| Compound | Space group | measured | Theory | Enthalpy of formation [eV atom⁻¹] |
|---|---|---|---|---|
| monoclinic Pb2SiS4 | P21/c | - | r2SCAN | -0.8 |
| tetragonal MnGaSi | I4/mmm | - | r2SCANh | 0.1 |
| rhombohedral Cu2MoBr6 | R-3 | - | r2SCAN+rVV10 | -0.5 |
| tetragonal Zr2TcSi2 | P4/mbm | - | r2SCAN | -0.9 |
| Ni3Sn4 | C2/m | formation enthalpy = -177.3 kJ/mol | r2SCAN+rVV10 | -0.2 |
| Y5Al3C4 | P4/mbm | - | r2SCAN | -0.5 |
| tetragonal KTlGeTe5 | I4/mcm | - | r2SCAN+rVV10 | -0.4 |
| Er2Ti2O7 pyrochlore | - | - | r2SCAN | -3.7 |
| monoclinic Pd4AuB | C2/m | - | r2SCAN | -0.2 |
| Sc4O5 | I4/m | - | r2SCAN+rVV10 | -3.5 |
| triclinic Sr2Sc2(B2O5)(BO3)2 | P-1 | - | r2SCAN | -3.2 |
| Ca2CoRu3B4 | P-4m2 | - | r2SCAN | -0.4 |
| orthorhombic MgCuP | Pnma | - | r2SCAN+rVV10 | -0.5 |
| PbTiO4 | Cmmm | - | HSE06 | -1.9 |
| Ga11TiSe30 | P1 | - | r2SCAN+rVV10 | -0.5 |
| orthorhombic LiLa4RhO8 | Cmmm | - | r2SCAN | -3.0 |